We ran PBEsol on Nb3VGa2C2 in P3m1 and found that its heat of formation is -0.59 eV atom⁻¹.

We ran PBEsol+DMFT on dimanganese nitride (Mn2N) in P63/mmc (biaxially strained by +3.6% in the (0001) plane, cell otherwise fixed) and found that its maximum long-time d-shell magnetic moment in the paramagnetic phase is 0.628 μB, its largest instantaneous d-shell magnetic moment is 2.171 μB and its quasiparticle mass renormalization is 1.773.

Experiment gives N2 (Pa-3) an optical gap of 8.5 eV (film, 6 K, VUV absorption). We ran QSGW on nitrogen (N) in P-1 and found that its calculated Eg (direct) is 14.70 eV.

When NaBe4As3 in P4/mmm is calculated with PBEsol (remark: doubtful: the gap is so narrow that the bands may be crossed or inverted), the calculated bandgap energy is 0.08 eV.

We ran PET-MAD-S 1.6 (machine-learned potential) on WZn2Ag in P4/mmm and found that its elastic tensor component C11 is 276.1 GPa, its elastic tensor component C12 is 31.98 GPa, its elastic tensor component C13 is 97.28 GPa, its elastic tensor component C33 is 144.0 GPa and its elastic tensor component C44 is 54.34 GPa.

We ran r²SCAN on CuTl2PS2 in I-4m2 (remark: metallic, and in good metals electrons carry most of the heat; the lattice part leaves out scattering by electrons, so may be too high) and found that its lowest optical-branch frequency at the BZ center (negative for an imaginary mode) is 31.79 1/cm, its directionally averaged lattice thermal conductivity κL at 300 K is 4.673 W/(m K), its κL (⊥ c, 300 K) is 5.545 W/(m K) and its κl,avg (300 K, no isotope scattering) is 4.691 W/(m K).

We ran HSE06 on niobium gallium carbide (Nb2GaC) in R-3m and found that its atomic volume is 14.5 Å^3/atom.

When tetragonal perovskite barium plumbate (biaxially strained by +2% in the (100) plane, cell otherwise fixed) is calculated with PBEsol, the energy relative to the unstrained structure is 9.813 meV/atom and the average in-plane stress (tensile positive) is 4.768 GPa.

We ran SCAN on SrTaNO2 in P4mm and found that its heat of formation is -2.66 eV atom⁻¹.

We ran LDA on Y2TiRh3 in P4/mmm and found that its electronic density of states near the Fermi level (within about 0.2 eV) is 0.689 states/eV per atom.

When Ru2GaAl in P4/mmm is calculated with PBEsol (remark: without LO-TO splitting), the highest optical phonon frequency at Γ is 327 1/cm.

We ran GW (G₀W₀@r²SCAN) on Sr2H4SeS3 in Cm ([001] axis strained uniaxially by -1%) and found that its calculated Eg (direct) is 5.646 eV.

We ran MACE-MPA-0+D3(BJ) (machine-learned potential) on Li2Tl2STeSe2 in P1 and found that its G_VRH is 11.33 GPa, its Hill-averaged Young's modulus is 30.43 GPa, its highest Γ-point phonon frequency of the simulation cell is 406.4 1/cm, its E_mix (ref. Li2Tl2STe3 and Li2Tl2SSe3, both C2) is 4.343 meV/atom, its ν_VRH is 0.343 and its vL (polycrystal) is 2.881 km/s.

We ran r²SCAN on Cu2Al in P-3m1 and found that its electronic density of states near the Fermi level (within about 0.2 eV) is 0.212 states/eV per atom.

When NaCdIrH6 in F-43m (at 7.5 GPa) is calculated with HSE06, the calculated Eg (direct) is 5.218 eV.

We ran r²SCAN on HfNb2Mo5 in I4/mmm and found that its ρ_calc is 10.51 g cm⁻³, its nearest-neighbor distance averaged over all atoms is 2.787 Å, its cell parameter a is 6.439 Å, its lattice parameter c is 6.433 Å and its average of the 8 shortest interatomic distances from the Hf site is 2.787 Å.

When BaMgSnSe4 in P4/nbm is calculated with r²SCAN, the total (electronic + ionic) dielectric constant is 8.2.

When Mg4SnSe5 in Immm is calculated with MS1, the directionally averaged hole effective mass (harmonic mean) is 0.200 m_e.

We ran HSE06+D3 on α-MgCl2 in R-3m and found that its lowest optical-branch frequency at the BZ center (negative for an imaginary mode) is 156.8 1/cm.

When Sn2HfTe6 in C2/m (with the lattice vectors of Sn2TiTe6) is calculated with rVV10, the nearest-neighbor distance averaged over all atoms is 2.963 Å and the average of the 6 shortest interatomic distances from the Hf site is 2.910 Å.

Measurements on NiWO4 (wolframite, P2/c) find a band gap of 2.97 eV. When nickel(II) tungstate (NiWO4) in P-1 is calculated with r²SCAN (remark: not the ground state), the calculated bandgap energy is 1.71 eV.

We ran MS1 on Ti2Co3 in I4/mmm (with the lattice vectors of Fe2Co3) and found that its electronic density of states near the Fermi level (within about 0.2 eV) is 0.433 states/eV per atom, its spin polarisation of the electronic states near the Fermi level is 15.00 % and its highest spin moment of any atom is 1.142 μB.

We ran PBEsol on bismuth-IV in Cmce and found that its electronic density of states near the Fermi level (within about 0.4 eV) is 0.543 states/eV per atom.

When In2Ga2AsP2Sb in P2 (+2% biaxial strain in the (100) plane) is calculated with r²SCAN, the maximum first-shell bond length around indium is 2.748 Å and the out-of-plane strain ε⊥ for the (100) orientation is -1.994 %.

We ran optB86b-vdW on PbBrI in P21/m and found that its calculated bandgap energy is 2.38 eV.

When ScZrRuPt in F-43m (+1% equibiaxial strain in (001)) is calculated with LDA (VWN), the electronic density of states near the Fermi level (within about 0.2 eV) is 0.699 states/eV per atom and the average Fermi velocity is 4.542 10⁵ m/s.

We ran r²SCAN on CaVZnF6 in P312 (+2.4% equibiaxial strain in (0001)) and found that its lowest optical-branch frequency at the BZ center (negative for an imaginary mode) is 109.7 1/cm.

When Rb2AuLiSe2 in C2/m is calculated with evGW0@r²SCAN, the calculated bandgap energy is 3.69 eV.

When Zn2Pb3Te5 in I-4m2 is calculated with PET-OMAD-S+D3(BJ) (machine-learned potential), the lowest optical-branch frequency at the BZ center (negative for an imaginary mode) is -32.07 1/cm.

We ran PBEsol on L12 CrNi3 in Pm-3m and found that its electronic density of states near the Fermi level (within about 0.2 eV) is 1.113 states/eV per atom, its average Fermi velocity is 2.197 10⁵ m/s, its spin polarisation of the electronic states near the Fermi level is 77.86 % and its highest spin moment of any atom is 2.022 μB.

When barium hexafluorotitanate (BaTiF6) in Cmme is calculated with r²SCAN (remark: doubtful: two programs disagree under PBEsol), the lowest optical-branch frequency at the BZ center (negative for an imaginary mode) is -96.43 1/cm.

We ran PBEsol on SrPdF6 in Fm-3m and found that its heat of formation is -2.32 eV atom⁻¹.